Calculations on monoclinic K2SiTe4Zn (C2, no. 5) with DD-r2SCANH with spin-orbit coupling yield an excess of the least direct gap over the band gap by DD-r2SCANH of 0.50 eV.
Calculations on rock-salt ClK (Fm-3m, no. 225) with DD-RSH-CAM yield a calculated band gap of 9.21 eV. When it is measured, the band gap is 8.4 eV (direct).
Calculations on KErO2 (R-3m) with HSE06 hybrid DFT yield a formation energy of -2.88 eV/atom.
With DFT (PBE), we obtain for monoclinic AlLi6N3 (C2/m, no. 12) a volume of 8.9 Å³/atom.
Calculations on tetragonal Bi2O12Th3Y2 (I4/mmm, no. 139) with HSE06 hybrid DFT yield a calculated least direct gap of 1.13 eV.
Calculations on Zr2Cu (P6222) with r2SCAN meta-GGA yield a formation energy of -0.11 eV/atom. In the lab, Zr2Cu (I4/mmm) shows a formation enthalpy of -33 kJ/mol (by calorimetry).
With r2SCAN meta-GGA, we obtain for rhombohedral AlMn2O8Ti3 (R-3m, no. 166) a formation energy of -2.83 eV/atom.
With r2SCAN+U, we obtain for monoclinic FeHO4P (P2_1, no. 4) a density of 3.40 g/cm³.